{"compound": "yttrium gold sulfide (YAuS2)", "space_group": "R-3m, no. 166", "method": "evGW0@r2SCAN", "calculated minimum direct energy gap [eV]": 3.990}
{"compound": "Ga2AlAsTe3", "space_group": "Cm", "method": "LDA", "remark": "doubtful: the gap is so narrow that the bands may be crossed or inverted", "calculated minimum direct energy gap [eV]": 0.049}
{"compound": "TiSi2C3", "space_group": "P3m1", "method": "PBEsol", "calculated minimum direct energy gap [eV]": 1.120}
{"compound": "CdZn3S2Te2", "space_group": "Pm, no. 6", "method": "r2SCAN", "calculated minimum direct energy gap [eV]": 0.875}
{"compound": "orthorhombic Ga2Se3", "space_group": "Imm2", "method": "HSE06", "calculated minimum direct energy gap [eV]": 1.720, "lab value": "Ga2Se3 (α, sphalerite, F-43m): smallest direct gap 2.1 eV"}
{"compound": "Cu2CdGeS2Se2", "space_group": "Fmm2", "system": "-2.4% biaxial strain in the (001) plane", "method": "CAM-B3LYP", "calculated minimum direct energy gap [eV]": 3.937, "elastic strain energy [meV atom⁻¹]": 7.288, "mean in-plane stress σ∥ (positive = tensile) [GPa]": -2.254}
{"compound": "Mg2STe", "space_group": "P3m1", "system": "-2% uniaxial strain along [0001]", "method": "PBEsol+D3(BJ)", "calculated minimum direct energy gap [eV]": 1.449}
{"compound": "calcium aluminum carbide (CaAl2C2)", "space_group": "P-3m1, no. 164", "system": "-3.6% biaxial strain in the (0001) plane, other dimensions held", "method": "HSE06", "calculated minimum direct energy gap [eV]": 2.840}
{"compound": "silver iridium sulfide (AgIrS2)", "space_group": "R-3m, no. 166", "method": "r2SCAN0", "calculated minimum direct energy gap [eV]": 3.062}
{"compound": "tausonite (strontium titanium oxide)", "system": "+1.12% shear strain between [110] and [001]", "method": "RS-DDH", "calculated minimum direct energy gap [eV]": 3.803, "lab value": "unstrained SrTiO3 (cubic perovskite, Pm-3m): smallest direct gap 3.75 eV"}
{"compound": "Rb2Zn2OSe2", "space_group": "C2/m, no. 12", "system": "-1% uniaxial strain along [100]", "method": "TASK", "calculated minimum direct energy gap [eV]": 3.871}
{"compound": "BaBSe3", "space_group": "P1, no. 1", "method": "r2SCAN0", "calculated minimum direct energy gap [eV]": 2.977}
{"compound": "CsLiMgS2", "space_group": "C2/m", "method": "HSE06", "calculated minimum direct energy gap [eV]": 4.235}
{"compound": "LiH2N", "space_group": "Cm, no. 8", "method": "HSE12", "calculated minimum direct energy gap [eV]": 4.600}
{"compound": "Sr4ZnCdBi4", "space_group": "Cm", "system": "+3.6% biaxial strain in the (001) plane", "method": "HSE06", "calculated minimum direct energy gap [eV]": 0.361}
{"compound": "CaCd2As2", "space_group": "P-3m1", "method": "GW (G₀W₀@r2SCAN)", "calculated minimum direct energy gap [eV]": 0.977}
{"compound": "ZrSe2Br2", "space_group": "C2/m, no. 12", "system": "-3.6% biaxial strain in the (001) plane", "method": "MS-PBEl", "calculated minimum direct energy gap [eV]": 1.558}
{"compound": "tantalum(V) oxide (Ta2O5)", "space_group": "Cmmm, no. 65", "method": "HISS", "calculated minimum direct energy gap [eV]": 5.123, "lab value": "Ta2O5 (Amm2): band gap 4.0 eV (powder, diffuse reflectance)"}
{"compound": "cadmium mercury sulfide (Cd2HgS3)", "space_group": "P3m1, no. 156", "method": "HSE06", "calculated minimum direct energy gap [eV]": 1.369}
{"compound": "NaZrPO5", "space_group": "C2/c, no. 15", "method": "HSE06", "calculated minimum direct energy gap [eV]": 5.907}
{"compound": "LiNO2", "space_group": "Imm2, no. 44", "method": "r2SCAN", "calculated minimum direct energy gap [eV]": 2.575}
{"compound": "KBC", "space_group": "P-6m2, no. 187", "method": "LDA", "remark": "doubtful: the gap is so narrow that the bands may be crossed or inverted", "calculated minimum direct energy gap [eV]": 1.010}
{"compound": "NaInSeTe", "space_group": "I212121, no. 24", "method": "LDA", "calculated minimum direct energy gap [eV]": 1.182}
{"compound": "InGaPAs", "space_group": "P2221, no. 17", "method": "r2SCAN0", "calculated minimum direct energy gap [eV]": 1.961}
{"compound": "potassium gold chloride (K5AuCl4)", "space_group": "C2/m, no. 12", "method": "r2SCAN", "calculated minimum direct energy gap [eV]": 3.757}
{"compound": "gallium aluminum nitride (GaAl2N3)", "space_group": "I-4m2, no. 119", "method": "vdW-DF3-opt2", "calculated minimum direct energy gap [eV]": 3.221, "lab value": "GaAl2N3 (alloy, P63mc): band gap 4.87 eV (film, optical transmittance and reflectance)"}
{"compound": "ZrGe2O6", "space_group": "P-31m, no. 162", "method": "mBJ", "calculated minimum direct energy gap [eV]": 4.945}
{"compound": "cubic zinc(II) sulfide", "system": "+1% uniaxial strain along [001]", "method": "HSE06", "calculated minimum direct energy gap [eV]": 3.356, "lab value": "unstrained ZnS (β, F-43m): band gap 3.66 eV"}
{"compound": "BaZnOSe", "space_group": "P63mc, no. 186", "method": "GW (G₀W₀@HSE06)", "calculated minimum direct energy gap [eV]": 3.751}
{"compound": "Ga3B2As5", "space_group": "Imm2", "method": "HSE06", "calculated minimum direct energy gap [eV]": 1.365}
{"compound": "Ag2HgCl2Br2", "space_group": "C2", "system": "+1.12% shear strain between [001] and [010]", "method": "evGW@r2SCAN", "calculated minimum direct energy gap [eV]": 3.588}
{"compound": "InGaSe2", "space_group": "P3m1", "system": "at 0.5 GPa", "method": "HSE06+D3", "calculated minimum direct energy gap [eV]": 1.301}